{"compound": "ordered Hg0.5Zn0.5S", "space_group": "P3m1, No. 156", "method": "HSE06@PBE", "calculated band gap [eV]": 1.46}
{"compound": "B2 PdIn", "method": "r2SCAN meta-GGA", "electronic density of states near the Fermi level (within about 0.2 eV) [states/eV per atom]": 0.314, "Fermi-surface average of vF [10⁵ m/s]": 11.54, "Drude plasma energy ħω_p averaged over directions [eV]": 8.027, "(ρλ)_avg over directions [10⁻¹⁶ Ω m²]": 8.976}
{"compound": "TiMo", "space_group": "Pm-3m, No. 221", "method": "EAM (force field)", "V/N [A^3/atom]": 16.4}
{"compound": "ordered Zr0.5Hf0.5N", "space_group": "P-6m2, No. 187", "method": "MACE-MPA-0 (machine-learned potential)", "V/N [A^3/atom]": 12.0}
{"compound": "α-Ta2C", "method": "GGA-PBE", "remark": "doubtful", "Fermi-surface average of vF [10⁵ m/s]": 4.060}
{"compound": "B1 SrTe", "method": "GGA-PBEsol", "V/N [A^3/atom]": 36.2}
{"compound": "gamma-TiAl", "space_group": "P4/mmm", "method": "r2SCAN meta-GGA", "remark": "doubtful: it includes the strain energy of another functional's geometry", "enthalpy of formation [eV atom⁻¹]": -0.45, "measured": "formation enthalpy = -72.7 kJ/mol, or -0.377 eV per atom"}
{"compound": "rock-salt TiC", "method": "vdW-DF-C09", "enthalpy of formation [eV atom⁻¹]": -1.03, "measured": "formation enthalpy = -0.952 eV/atom (298 K, composition close to stoichiometric)"}
{"compound": "TiWN", "space_group": "I41md, No. 109", "method": "GGA-PBEsol", "intrinsic resistivity at 300 K [μΩ·cm]": 40.1}
{"compound": "ordered Cs0.5Rb0.5F", "space_group": "P4/mmm, No. 123", "method": "GGA-PBE", "formation energy referenced to the Fm-3m phases of CsF and RbF [meV/atom]": 15.26}
{"compound": "D022-TiGa3", "system": "biaxially strained by +1% in the (001) plane, cell otherwise fixed", "method": "SevenNet-l3i5 (machine-learned potential)", "ΔE vs. the undeformed cell [meV/atom]": 2.596, "average in-plane stress (σxx + σyy)/2 (tensile > 0) [GPa]": 2.541}
{"compound": "chalcopyrite NaPN2", "space_group": "I-42d, No. 122", "system": "+3% biaxial strain parallel to (001)", "method": "GGA-PBEsol", "remark": "without LO-TO splitting", "top zone-centre optical mode [1/cm]": 1057}